DFT results

PET-OMat-S (machine-learned potential) gives Pb2Hg2S3Se (P3m1) a ΔE_f of -0.26 eV/atom.
MACE-MPA-0+D3(BJ) (machine-learned potential) gives MgZnO2 (R-3m) (R-3m configuration, 12% heteroatomic pairs) a relative energy taking the R-3m atomic ordering with 25% unlike-species pairs as zero of -1.882 meV/atom.
MACE-MPA-0 (machine-learned potential) gives PtPdAu6 (P4/mmm) ((001) biaxial strain, ε = -1.2%) a total energy per atom referenced to zero strain of 1.721 meV/atom and an average of the two in-plane principal stresses (tension taken as positive) of -1.374 GPa.
PW91 predicts that zinc-blende SiGe (at 4 GPa) has a modulus of rigidity (Hill average) of 56.27 GPa, an E_VRH of 138.9 GPa, an elastic stiffness coefficient c11 of 142.8 GPa, an elastic stiffness coefficient c12 of 59.41 GPa and an elastic stiffness coefficient c44 of 68.77 GPa.
DFT (PBE) predicts that Ge8SSe7 (Pm) has an orientationally averaged effective hole mass (harmonic average) of 0.393 m_e.
DFT (PBEsol) predicts that Hf4SnO10 (C2/m) (remark: doubtful) has an electron effective mass of 2.25 m_e.
rev-vdW-DF2 gives GeReS2Se2 (P3m1) a mean atomic volume of 20.3 Å³ per atom.
In the lab, unstrained Se (P3121) shows a band gap of 1.8 eV (0 K). PBE+D3(BJ) predicts that Se (P3_121) ((0001) biaxial strain, ε = -1.5%) has a calculated bandgap energy of 0.31 eV.
MACE-MPA-0 (machine-learned potential) gives Co3PdPt2 (P3m1) a mean atomic volume of 13.7 Å³ per atom.
DFT (PBE) gives NiMn3Te4 (C2/m) a density of states at the Fermi level of 0.470 states/eV per atom, an electron spin polarization in an energy window around E_F of 42.09 % and a maximum site-projected spin moment of 3.786 Bohr magnetons.
PBE+D3(BJ) predicts that W2Mo2S3Se5 (Pm) ((001) biaxial strain, ε = -2.4%) has a lattice constant a of 5.454 angstrom, a unit cell dimension b of 3.154 angstrom, a cell length c of 12.68 angstrom, a calculated density of 7.996 g/cm^3, an average nearest-neighbor distance of 2.441 angstrom and a smallest first-neighbour distance of tungsten of 2.386 angstrom.
In the lab, MgGeO3 (R-3) shows a bulk modulus of 187 GPa (ilmenite, cubic-anvil XRD). DFT (PBE) gives ilmenite-type MgGeO3 a bulk modulus K of 164 GPa.
DFT (PBE) predicts that IrCoAl2 (Fm-3m) has a near-Fermi-level density of states (DOS, window half-width ≈ 0.2 eV) of 0.405 states/eV per atom and a mean magnitude of the group velocity on the Fermi surface of 3.514 10⁵ m/s.
DFT-LDA predicts that In2GaP2Bi (P3m1) ((0001) biaxial strain, ε = -1.5%) has a mean atomic volume of 26.0 Å³ per atom.
r2SCAN meta-GGA predicts that In3GaN4 (Pm) (uniaxially strained by +3% along [010], zero transverse strain) has an average nearest-neighbor distance of 2.071 angstrom, a smallest first-neighbour distance of gallium of 1.957 angstrom and a maximum distance from Ga to its first-shell neighbors of 2.073 angstrom.
When unstrained HfN (cubic, Fm-3m) is measured, the shear modulus is 202 GPa and the Poisson's ratio is 0.25. When unstrained HfN (fcc, Fm-3m) is measured, the Young's modulus is 530 GPa. PET-MAD-S 1.6 (machine-learned potential) gives HfN (Fm-3m) (at the lattice parameters of TiN) a modulus of rigidity (Hill average) of 205.3 GPa, an E_VRH of 547.8 GPa, an elastic stiffness coefficient c11 of 1257 GPa, an elastic stiffness coefficient c12 of 196.8 GPa, an elastic stiffness coefficient c44 of 95.15 GPa and a Voigt-Reuss-Hill Poisson ratio ν_VRH of 0.334.
DFT (PBEsol) predicts that Ba2ZrTiO6 (P4/mmm) ((001) in-plane biaxial strain of +2.4%, no out-of-plane cell relaxation) (remark: doubtful) has an orientationally averaged effective hole mass (harmonic average) of 1.256 m_e and a total energy per atom referenced to zero strain of 18.25 meV/atom.
DFT-LDA predicts that Zr2Nb3C2N3 (R3m) ((11-20) biaxial strain, ε = +2%) has a calculated bandgap energy of 0.00 eV.
rev-vdW-DF2 predicts that SnGe3Se2S2 (Pm) has an orientationally averaged effective hole mass (harmonic average) of 0.405 m_e.
PET-MAD-S 1.6 (machine-learned potential) predicts that matlockite-type BaFI (P4/nmm) (uniaxially strained by -2.25% along [110], zero transverse strain) has a total energy per atom referenced to zero strain of 2.985 meV/atom and a stress along the uniaxial loading direction (positive for tension) of -1.497 GPa.
DFT (PBEsol) predicts that BiCuCoSn (P3m1) (remark: doubtful) has an average nearest-neighbor distance of 2.554 angstrom.
DFT (PBEsol) gives InGaSb2 (P3m1) ((0001) biaxial strain, ε = +1%) an ε_zz (z normal to the (0001) plane) of -0.497 %.
DFT (PBEsol) predicts that HfTaTiVSi8 (Cm) has a lattice constant a of 15.33 angstrom, a unit cell dimension b of 3.546 angstrom, a cell length c of 7.154 angstrom, a calculated density of 6.590 g/cm^3, an average nearest-neighbor distance of 2.489 angstrom and a conventional unit-cell parameter β of 117.7 °.
DFT-LDA predicts that Mo3Ir (Pmm2) has a near-Fermi-level density of states (DOS, window half-width ≈ 0.2 eV) of 1.073 states/eV per atom.
EAM (force field) predicts that Fe6PtNi (P4/mmm) (+2% biaxial strain in the (001) plane) (remark: doubtful: it relaxed to a cell whose proportions differ from the given one's by over 8%) has a total energy per atom referenced to zero strain of 5.634 meV/atom and an average of the two in-plane principal stresses (tension taken as positive) of 3.941 GPa.
DFT (PBE) gives LiPbTiH6 (F-43m) (+2% biaxial strain in the (001) plane) a total magnetic moment per atom of 0.06 Bohr magnetons per atom.
LDA (VWN) predicts that InScPI (P4mm) (at 3 GPa) has a near-Fermi-level density of states (DOS, window half-width ≈ 0.2 eV) of 0.362 states/eV per atom and a mean magnitude of the group velocity on the Fermi surface of 3.915 10⁵ m/s.
PET-MAD-S 1.6 (machine-learned potential) gives Pt2Si3 (P6_3/mmc) ((0001) biaxial strain, ε = +1.6%) a lowest zone-center optical phonon frequency (negative if imaginary) of 12.91 cm^-1.
As measured, unstrained CdTe (F-43m) has a highest zone-centre phonon of 141 cm⁻¹ (Raman scattering). DFT-LDA predicts that cubic CdTe (uniaxial strain ∥ [111]: -3%) (remark: without LO-TO splitting) has a highest optical phonon frequency at Γ of 158 cm^-1.
r2SCAN meta-GGA predicts that Rb2HgF4 (I4/mmm) (at 1 GPa) has a volumetric change of -2.356 %.
DFT (PBEsol) gives InGa2AlO6 (Cm) an orientationally averaged effective hole mass (harmonic average) of 3.202 m_e.
PBEsol+U predicts that HoIr2Sn2 (I4/mmm) has a total magnetic moment per atom of 0.76 Bohr magnetons per atom.